Calculated properties

formula; space group; system; theory; remark; result; experiment
orthorhombic Li2PbO3; Cmc21, no. 36; -; PBEsol+D3(BJ); -; calculated direct band gap 1.130 eV; -
cubic Mn4Rh4CuIr3Si4; P-43m, no. 215; -; GGA-PBEsol; -; "density of states within about 0.4 eV of the Fermi energy 0.521 states/eV per atom; spin polarization near EF 0.29 %; largest single-site spin moment (m_max) 3.528 μ_B"; -
VRuFeIn; F-43m; -; PET-OMat-S (machine-learned potential); -; atomic volume 14 Å^3/atom; -
Pd2SnS6; C2/m; -; r2SCAN+D3(BJ); -; "strong-absorption onset (α = 10 μm⁻¹) 1.238 eV; 589 nm reflectivity 50.21 %; RI at 589 nm 4.192; imaginary refractive index (589 nm) 2.592; RI at 193 nm 2.016; imaginary refractive index (193 nm) 1.217"; -
orthorhombic Ag2BiSbSe4; Cmme, no. 67; -; PET-MAD-S 1.6 (machine-learned potential); -; "VRH shear modulus G 20.05 GPa; isotropic Young's modulus in the Voigt–Reuss–Hill (VRH) scheme 54.11 GPa; isotropic Poisson ratio (VRH) 0.350; longitudinal sound velocity vl (polycrystalline) 3.449 km s⁻¹; S-wave velocity of the polycrystalline material 1.659 km s⁻¹; ΘD (elastic) 191.0 K"; -
rhombohedral ordered PbSe0.8Te0.2; R3m, no. 160; -; MN12-SX; -; calculated direct band gap 2.032 eV; -
orthorhombic MgTiCdGa; Pmmm, no. 47; (010) biaxial strain, ε∥ = -1.5%, ε⊥ = 0; MACE-MPA-0 (machine-learned potential); -; "strain-induced change in total energy 4.984 meV/atom; mean biaxial stress (tension positive) -3.105 GPa"; -
GaAl4As4Sb; Imm2; +1.5% biaxial strain in the (001) plane; HSE; -; "calculated direct band gap 1.612 eV; strain-induced change in total energy 3.667 meV/atom; mean biaxial stress (tension positive) 1.790 GPa"; -
Sc2InTe; R3m; -; PET-OMAD-S (machine-learned potential); without LO-TO splitting; highest optical phonon frequency at Γ 240 cm-1; -
tetragonal La; I4/mmm, no. 139; -; r2SCAN+rVV10; -; atomic volume 36 Å^3/atom; La (Fm-3m): volume 37.13 Å³/atom (diffraction)
rhombohedral Sc4CoCu2Ga; R-3m, no. 166; +1.2% biaxial strain parallel to (10-10); r²SCAN; -; "density of states within about 0.2 eV of the Fermi energy 0.590 states/eV per atom; strain-induced change in total energy 2.520 meV/atom; mean biaxial stress (tension positive) 1.972 GPa"; -
cubic CsCdCl3; -; -; DFT-LDA; without LO-TO splitting; highest optical phonon frequency at Γ 262 cm-1; -